Computed values

Crystal & Space group & Case & Method & Remark & Result & observed \\
\hline
α-Sr₃P₂O₈ & - & - & DFT (r2SCAN) & - & atomic volume 13 Å³/atom & volume = 12.69 Å³/atom (diffraction) \\
Bi₅Sn₂Na₄ & No. 10 & (001)-oriented surface & r²SCAN+rVV10 & perhaps lowered by a distortion & surface formation energy 0.3 J/m² & - \\
CrSc₃O₆ & No. 148 & temperature: 300, grain: 20 & DFT-PBEsol & without scattering by spins & lattice thermal conductivity along the most conductive direction at 300 K from the Boltzmann transport equation with PBEsol 17.69 W/m·K; directionally averaged isotopically pure lattice thermal conductivity κ_lat at 300 K from the Boltzmann transport equation with the PBEsol functional 17.05 W/m·K; κ_lat (a axis, 300 K, PBEsol BTE) 17.69 W/m·K; PBEsol phonon thermal conductivity in the b direction at 300 K from Boltzmann transport theory 17.69 W/m·K; c-axis lattice thermal conductivity at 300 K (BTE, PBEsol) 15.70 W/m·K & - \\
NbSr₂N₃ & No. 15 & (010)-oriented surface & r²SCAN+rVV10 & - & surface formation energy 0.9 J/m² & - \\
Ti₂In₂O₇ & No. 12 & - & r²SCANh & - & computed E_g^dir 4.70 eV; computed energy gap including spin-orbit interaction 4.70 eV; crystallographic density D_x 4.86 g/cm^3; decomposition energy ΔE_d (compound minus competing phases) 32 meV per atom & - \\
Hf₂Ba₃O₇ & No. 139 & - & r²SCAN+rVV10 & - & highest principal lattice thermal conductivity (LTC) at 300 K from an r2SCAN phonon BTE calculation 5.21 W/m·K & - \\
Cu₂TeS₂ & No. 12 & (111)-oriented surface & r²SCAN+rVV10 & perhaps lowered by a distortion & surface formation energy 0.2 J/m² & - \\
Al₂Nb₃ZrC₂ & No. 156 & - & DFT (r2SCAN) & - & incompressibility 171 GPa & - \\
Al₂CaSi₆O₁₆ & No. 1 & - & r²SCAN, Reuss's bound at 300 K & - & bulk modulus in the Reuss approximation at T = 300 K from the r2SCAN meta-GGA 20.4 GPa & - \\
CrFeY₂O₆ & No. 14 & - & DFT (r2SCAN) & - & shear modulus μ 97 GPa; E-modulus 250 GPa & - \\
In₃HgAu₄ & No. 25 & - & r²SCAN+rVV10 & - & magnetization M 0.0 Bohr magnetons per atom & - \\
stannite-type CdCu₂SiTe₄ & - & - & HSE06 with spin-orbit coupling & - & DOS effective mass of electrons in the n region 0.44 mₑ; computed minimum direct gap minus fundamental gap 0.03 eV & - \\
MnAc₂O₅ & No. 62 & temperature: 500 & Boltzmann equation in r²SCAN & without scattering by spins & mean κ_lat at T = 500 K obtained by solving the phonon Boltzmann equation with r2SCAN force constants 1.35 W/m·K; lattice thermal conductivity along the least conductive direction at 500 K (BTE, r2SCAN) 1.00 W/m·K; κ_L anisotropy (max/min) at 500 K from the r²SCAN phonon BTE 1.82 & - \\
ZrSnTe4 & Cmc21 & wavelength: 620, thickness: 100, diameter: 5, bias: 1.2, gap: HSE06, bands: hse06 & HSE06, with r²SCAN's spin-orbit correction & - & computed energy gap of the photodiode's absorbing layer 0.52 eV & - \\
Al₃Mn & No. 139 & - & r²SCAN+rVV10 & - & site magnetic moment (max.) 2.85 μ_B; spontaneous magnetization 0.00 T; unsigned degree of spin polarisation at E_F 0.00 %; energy change from FM to the most stable non-FM ordering -35 meV per magnetic atom & - \\
Rh₂CaO₄ & No. 62 & - & derived from AMSET without the carriers' screening of phonons (r²SCAN's bands fitted to HSE06's, with spin-orbit coupling), and from the phonons' Boltzmann equation (r²SCAN) & - & maximum n-type thermoelectric figure of merit at 900 K (κ_L scaled from 300 K) 0.106 & - \\